[revPBE] AlYO3 (space group No. 148), 4 GPa: mean atomic volume = 11.4 Å³/atom [experimental value: AlYO3 (P63/mmc) at ambient pressure: volume 12.34 Å³/atom (diffraction)]
[MACE-MPA-0 (machine-learned potential)] InB5N2Sb4 (space group No. 156): mean atomic volume = 16.6 Å³/atom
[r²SCAN] BeLiP (space group No. 129): mean atomic volume = 13.0 Å³/atom [experimental value: volume 13.15 Å³/atom (diffraction)]
[PBE] ordered Sn0.2Si0.8C (space group No. 156), +2% uniaxial deformation along [0001]: mean atomic volume = 11.8 Å³/atom
[PBEsol] 4H-Au (space group No. 194): mean atomic volume = 17.0 Å³/atom [experimental value: Au (Fm-3m): volume 16.96 Å³/atom (diffraction)]
[r²SCAN] Ti2Ba3O7 (space group No. 42): mean atomic volume = 14.4 Å³/atom
[PBE+U] Pb2NiGe2O7 (space group P21212): mean atomic volume = 15.8 Å³/atom
[PET-OMAD-S (machine-learned potential)] NbBiRb2O6 (space group No. 225): mean atomic volume = 14.0 Å³/atom
[PBEsol] ordered Ge0.75Si0.25 (space group No. 187), +1.5% uniaxial deformation along [0001]: mean atomic volume = 22.4 Å³/atom
[PET-OMat-S (machine-learned potential)] LaRbSi4 (space group No. 47): mean atomic volume = 27.4 Å³/atom
[PBEsol] Y2PICl2 (space group Pmmm): mean atomic volume = 28.3 Å³/atom
[rev-vdW-DF2] HS (space group No. 216): mean atomic volume = 10.6 Å³/atom
[PBE] PtRhO4 (space group No. 47), biaxial ε∥ = +2.4%, (001) plane: mean atomic volume = 11.4 Å³/atom
[optB86b-vdW] CuPt-ordered InP0.5As0.5, biaxial ε∥ = +2%, (0001) plane: mean atomic volume = 28.2 Å³/atom
[PBE] Ni3PtSi4 (space group No. 6), biaxial ε∥ = +1%, (001) plane: mean atomic volume = 13.2 Å³/atom
[PBE+U] MnFe4O8 (space group No. 12): mean atomic volume = 12.2 Å³/atom
[PBE] cubic VC: mean atomic volume = 9.0 Å³/atom [experimental value: volume 9.14 Å³/atom (diffraction)]
[revPBE] Sn3HfO8 (space group No. 111), 4 GPa: mean atomic volume = 11.8 Å³/atom
[PBE] K2Au4CdS4 (space group Ibam), +1.5% biaxial strain in the (010) plane: mean atomic volume = 26.3 Å³/atom [experimental value: unstrained K2Au4CdS4 (Ibam): volume 24.60 Å³/atom (diffraction)]
[MACE-MPA-0 (machine-learned potential)] GeSiO4 (space group I41md): mean atomic volume = 8.9 Å³/atom
[PET-OMat-S (machine-learned potential)] Ti2PbBaO6 (space group No. 38), 6 GPa: mean atomic volume = 12.6 Å³/atom
[PET-OMat-S (machine-learned potential)] rock-salt ZnO (space group Fm-3m): mean atomic volume = 10.2 Å³/atom [experimental value: ZnO (P63mc): volume 11.80 Å³/atom (diffraction)]
[LDA] ordered Sc0.5Al0.5N (space group No. 12), biaxial ε∥ = +1.6%, (010) plane: mean atomic volume = 9.9 Å³/atom
[PBEsol] NbTaCN (space group No. 186), biaxial ε∥ = +1.6%, (0001) plane: mean atomic volume = 11.2 Å³/atom